How well do first-principles methods describe AgInS2 (R-3m)?

Volume. Calculations give 19.95 Å³/atom with PET-MAD-S 1.6 (machine-learned potential), 19.79 Å³/atom with SCAN, 19.63 Å³/atom with r²SCAN+rVV10, 19.16 Å³/atom with GGA-PBEsol, 20.32 Å³/atom with PET-OMat-S (machine-learned potential), 18.53 Å³/atom with LDA, 19.51 Å³/atom with WC, 20.34 Å³/atom with GGA-PBE, 20.06 Å³/atom with HSE06, 19.94 Å³/atom with r²SCAN, 22.56 Å³/atom with vdW-DF2, 20.45 Å³/atom with MACE-MPA-0 (machine-learned potential), 19.92 Å³/atom with r²SCANh and 20.35 Å³/atom with SevenNet-l3i5 (machine-learned potential). In the lab it is 19.76 Å³/atom (diffraction).

Lattice constant c. Calculations give 19.26 Å with r²SCAN, 19.32 Å with GGA-PBE, 19.45 Å with HSE06 and 18.77 Å with GGA-PBEsol. Experiment gives 19.364 Å (diffraction) and 19.349 Å (293 K, synchrotron powder X-ray diffraction).

Lattice constant a. Calculations give 3.82 Å with GGA-PBE, 3.787 Å with r²SCAN, 3.78 Å with HSE06 and 3.761 Å with GGA-PBEsol. In the lab it is 3.76 Å (diffraction) and 3.772 Å (293 K, synchrotron powder X-ray diffraction).